First-principles data

Compound	Space group	Case	experiment	Theory	Remark	Result
orthorhombic AlAsIn₂Sb₂	Imm2	-	-	SevenNet-0 (machine-learned potential)	-	atomic volume 31.8 Å³ per atom
orthorhombic barium orthosilicate	Pnma	8 GPa	-	HSE06@PBE	-	calculated band gap Eg 6.75 eV
orthorhombic tungsten carbide (WC)	Cmcm	uniaxial [100] strain of -2.4%	-	PBEsol	-	distance from carbon to the furthest atom in its first coordination sphere 2.190 Å; strain averaged over the two transverse directions 0.970 %
monoclinic Al₃Ga₂InP₆	Cm	-	-	PBEsol+D3(BJ)	doubtful: it includes the strain energy of another functional's geometry	ΔEf -0.39 eV per atom
NbReS₆W	-	sheet, +1% in-plane uniaxial strain perpendicular to the shortest lattice vector, other dimensions fixed	-	PBE	-	nearest-neighbor distance averaged over all atoms 2.417 Å; geometric thickness (center to center of the outermost atoms) 3.200 Å; minimum first-shell distance around Nb 2.464 Å; distance from niobium to the furthest atom in its first coordination sphere 2.468 Å
monoclinic silica (SiO₂)	C2	-1% isotropic strain within the (001) plane	unstrained SiO2 (P42/mnm): optical gap = 8.75 eV (single crystal, 290 K, optical absorption threshold)	HSE06@PBE	-	calculated lowest direct bandgap 7.525 eV
trigonal CaCd₂P₂	P-3m1	1.5 GPa	-	PBEsol	doubtful	static dielectric constant 20.9
WMo3Te8	Imm2	-2.4% biaxial strain in the (010) plane, other dimensions held	-	rVV10	-	nearest-neighbor distance averaged over all atoms 2.748 Å; minimum first-shell distance around W 2.750 Å; distance from tungsten to the furthest atom in its first coordination sphere 2.752 Å
stannite Cu2MnSnSe4	I-42m	-	-	SevenNet-0 (machine-learned potential)	-	atomic volume 24.2 Å³ per atom
tetragonal CaHf₂S₆W₂	P4/mmm	15 GPa	-	CHGNet 0.3.0 (machine-learned potential)	-	atomic volume 16.8 Å³ per atom
tetragonal Ge₂O₆SnTi	P4/mmm	-	-	AM05+U	-	atomic volume 12.3 Å³ per atom
cubic cesium hexabromoplatinate (Cs₂PtBr₆)	Fm-3m	-	a = 10.63 Å (K2PtCl6 type, cubic, X-ray powder diffraction)	PBE	-	ρ 4.624 g/cm^3; nearest-neighbor distance averaged over all atoms 2.821 Å; lattice parameter a 11.05 Å; average of the 12 shortest interatomic distances from the Cs site 3.917 Å
Ir3Rh	C2/m	-	-	PBE	-	atomic volume 14.4 Å³ per atom
trigonal Ga₂PSb	P3m1	-	-	PBE	-	DOS within ~0.2 eV of EF 0.059 states/eV per atom
orthorhombic LaNaO₆Zr₂	Amm2	-	-	SevenNet-0 (machine-learned potential)	-	lowest optical phonon frequency at Γ (imaginary shown as negative) -61.60 cm-1
cubic indium monoselenide (InSe)	F-43m	-	-	PBE+D3(BJ)	-	DOS within ~0.2 eV of EF 0.593 states/eV per atom; mean Fermi velocity ⟨vF⟩ 4.791 10⁵ m/s; energy per atom referenced to the P-6m2 structure 258.5 meV atom⁻¹
rhombohedral GeSi₉	R3m	-	-	PBEsol	-	lattice parameter a 3.859 Å; c lattice constant 47.22 Å; ρ 2.662 g/cm^3; nearest-neighbor distance averaged over all atoms 2.356 Å; minimum first-shell distance around Ge 2.376 Å; distance from germanium to the furthest atom in its first coordination sphere 2.399 Å
monoclinic Co₄Cu₂IrNi	P2/m	-	-	PET-OMat-S (machine-learned potential)	-	ΔEf 0.13 eV per atom
Li3Ga	Fm-3m	-	-	PBEsol	doubtful	atomic volume 15.5 Å³ per atom
MoSTe	-	sheet	-	PBE	-	workfunction 4.41 eV
InGaO3	P63/mmc	+0.8% biaxial strain in the (0001) plane	unstrained InGaO3 (P63/mmc): volume = 11.42 Å³/atom (diffraction)	PBE	-	atomic volume 12.1 Å³ per atom
orthorhombic AgCl₃Li₂	Immm	+2.4% biaxial strain in (100), no Poisson relaxation	-	r2SCAN+D3(BJ)	doubtful	harmonic mean of the directional hole effective masses 1.361 m0
ringwoodite (magnesium orthosilicate)	-	shear strain of +5.4% between the [001] and [110] directions	-	PBE+D3(BJ)	-	me* 0.37 m0
GeSb2Te4	-	sheet	-	WC	without LO-TO splitting	highest phonon wavenumber at q = 0 (without LO–TO splitting) 178 cm-1